Calculated properties

Crystal; Symmetry; System; Theory; Result; measured
FeNbO4; C2/m; (40-1) surface; DFT-r2SCAN; surface energy 0.8 J/m²; -
Ag5Al; #189; -; DFT-r2SCAN; "density 9.31 g/cm³; energy above competing phases 24 meV/atom; cohesive energy 3.02 eV/atom; states at Fermi level 0.23 per eV per atom"; -
CaNi4Zn; Cmmm; -; DFT-r2SCAN; "shear modulus 63 GPa; Young's modulus 162 GPa"; -
YGe2; #65; dilute In solute; DFT-r2SCAN; "heat of solution of In -0.01 eV; heat of solution of In at saturation -0.01 eV; change of volume by one atom of In 3.0 Å³"; -
Y12Si5S28; #1; -; DFT-r2SCAN; net magnetic moment 0.0 μB per atom; -
As2Te2Se; C2/m; -; r2SCAN+D4; "density 5.73 g/cm³; energy above competing phases -4 meV/atom"; -
Ag2MgSiS4; I-42m; -; DFT-HSE06; calculated least direct gap 2.73 eV; -
TiTaSe; #129; -; r2SCAN+rVV10; exfoliation energy 30.9 meV/Å²; -
CeZr11O24; Cm; -; DFT-HSE06; calculated band gap 4.0 eV; -
RaAg2GeS4; #121; -; r2SCAN+rVV10; net magnetic moment 0.0 μB per atom; -
Re3Co; #194; -; DFT-r2SCAN; bulk modulus 353 GPa; -
Ba2Mg2(PO4)2(SeO3); P21/c; -; DFT-HSE06; calculated least direct gap 6.39 eV; -
Mg2V3O9; #9; -; r2SCAN+U; net magnetic moment 0.0 μB per atom; -
MgTiN2; #166; -; r2SCANh; "calculated least direct gap 2.41 eV; density 4.29 g/cm³; energy above competing phases -134 meV/atom"; -
ordered Cd0.8Zn0.2Te; #82; -; DFT-HSE06; net magnetic moment 0.0 μB per atom; -
SrLuCuS3; #63; -; r2SCAN+rVV10; volume 21 Å³ per atom; volume 21.15 Å³/atom (298 K, diffraction)
CsZnPO4; Pna21; (010) surface; r2SCAN+rVV10; surface energy 0.6 J/m²; -
Ti5VIr6; Immm; -; DFT-r2SCAN; net magnetic moment 0.0 μB per atom; -
Zn11ZrMo12O48; C2; -; r2SCANh; volume 11 Å³ per atom; -
CdAlSbTe(010) slab; #31; against: water; r2SCAN+rVV10; "semilocal ionisation energy 5.06 eV; semilocal electron affinity 3.62 eV"; -
CaBi2Se4; #166; -; vdW-DF3-opt2; "density 6.54 g/cm³; energy above competing phases 19 meV/atom"; -
Ta2AlC MAX phase(0001) slab; -; -; DFT-r2SCAN; adsorption energy of whole NH3 in r2SCAN -1.03 eV; -
Ni6CuAl; #123; -; r2SCAN+rVV10; "shear modulus 92 GPa; Young's modulus 241 GPa"; -
CsLaCdS3; #63; -; an optimally tuned hybrid (PBE-based, with a spin-orbit correction); calculated excess of the least direct gap over the band gap, by the optimally tuned hybrid 0.00 eV; -